Computed values

formula; symmetry; system; functional; remark; result; measured
intermetallic FePt₅Zn₄; P4/mmm; -; rVV10; without LO-TO splitting; highest optical phonon frequency at Γ 239 1/cm; -
intermetallic IrNi₃Cu₃Al; R3m; -; PET-OMat-S (machine-learned potential); without LO-TO splitting; highest optical phonon frequency at Γ 326 1/cm; -
Y₄SnN₅ (yttrium tin nitride); I4/m; -; BEEF-vdW; -; N(E) within ~0.2 eV of EF 0.255 states/eV per atom; -
Cr₃Ge (chromium germanide); Fm-3m; -1% isotropic strain within the (111) plane; PBEsol; -; "element-resolved orbital moment for the most magnetic element 0.003 μB; elastic strain energy 2.792 meV/atom; half-trace of the in-plane stress tensor (compression negative) -3.498 GPa"; -
intermetallic Hf₂FeCo₆; C2/m; +3% equibiaxial strain in (010), other strain components zero; PBEsol; doubtful; elastic strain energy 29.27 meV/atom; -
Pt3SSe5; P31m; -; r2SCAN; doubtful: it includes the strain energy of another functional's geometry; formation energy from the elements -0.44 eV/atom; -
Sn₂TiSSe₅; P3m1; -; LDA; without LO-TO splitting; highest optical phonon frequency at Γ 291 1/cm; -
Ru2CoPt4Ag; P4/mmm; -; LDA; -; "N(E) within ~0.2 eV of EF 1.384 states/eV per atom; spin polarization near the Fermi level -4.43 %; largest on-site spin moment 1.788 μB"; -
intermetallic MoNb₆Au; Amm2; -; optB86b-vdW; -; computed E_gap 0.00 eV; -
intermetallic RuCu₃Co₅; I-4m2; -; PBEsol; -; volume per atom 13.3 A^3/atom; -
tetragonal YC2; I4/mmm; -; PBEsol+SOC; -; computed E_gap 0.00 eV; band gap 0 eV (CaC2 type (C11a), body-centred tetragonal, a metal, no gap)
Heusler MnCo2Sb; Fm-3m; -; PBEsol; -; "crystal density 9.379 g/cm³; average nearest-neighbour interatomic distance 2.568 Å; a 5.931 Å; average Co-site bond length (12 nearest neighbors) 2.701 Å"; -
C₁₀H₄F₃NO₂S; P2₁/c; -; DD-r2SCANH; -; computed E_gap 5.47 eV; -
Ba₂AuCuP₂ (barium gold copper phosphide); P-6m2; at 6 gigapascals; optPBE-vdW; -; N(E) within ~0.2 eV of EF 0.131 states/eV per atom; -
C₅H₁₂Cl₂N₂Pd; P2₁2₁2₁; at 4.5 gigapascals; r2SCAN; -; CBM effective mass 5.07 m0; -
ICl₃; P-1; at 0.5 gigapascals; HSE06+D3; -; "a 5.492 Å; b lattice parameter 5.826 Å; c 8.365 Å; crystal density 3.114 g/cm³; average nearest-neighbour interatomic distance 2.432 Å; d_min(I–first shell) 2.340 Å"; "ICl3 (P-1): a = 5.48 Å (X-ray diffraction, on the paper's own axes); ICl3 (P-1) at ambient pressure: density 3.2 g/cm³"
Ba₃Ga₂Ge₂ (barium gallium germanide); Immm; -2.4% isotropic strain within the (001) plane; PBEsol; -; "N(E) within ~0.2 eV of EF 0.510 states/eV per atom; elastic strain energy 8.836 meV/atom; half-trace of the in-plane stress tensor (compression negative) -1.936 GPa"; -
σ-Ta2Al; P42/mnm; +1.2% biaxial strain in the (110) plane; EAM (force field); -; volume per atom 18.3 A^3/atom; -
Ta3NbW2Cu2; Pmm2; -; r2SCAN; -; volume per atom 15.9 A^3/atom; -
ZrNbC; P-3m1; at 10 GPa; r2SCAN-L; -; computed E_gap 0.00 eV; -
Sn₃P₄ (tin phosphide); P-43m; -; PBEsol; -; "Poisson's ratio νH in the Hill approximation 0.224; longitudinal sound velocity vl (polycrystalline) 4.184 km/s; S-wave velocity of the polycrystalline material 2.495 km/s; θD^el 284.3 K"; -
PbCdSn₂TeSe₃; C2; -; mBEEF; doubtful: it includes the strain energy of another functional's geometry; energy relative to the ordered Pmmm structure -1.127 meV/atom; -
fcc Ir; Fm-3m; -1.5% biaxial strain in the (110) plane; HSE06; -; computed E_gap 0.00 eV; unstrained Ir (fcc, Fm-3m): band gap 0 eV (a metal, no gap)
TaMo₂B₂ (tantalum molybdenum boride); P4/mbm; +2.4% equibiaxial strain in (001), other strain components zero; PBEsol; -; "N(E) within ~0.2 eV of EF 0.555 states/eV per atom; elastic strain energy 28.94 meV/atom; half-trace of the in-plane stress tensor (compression negative) 15.59 GPa"; -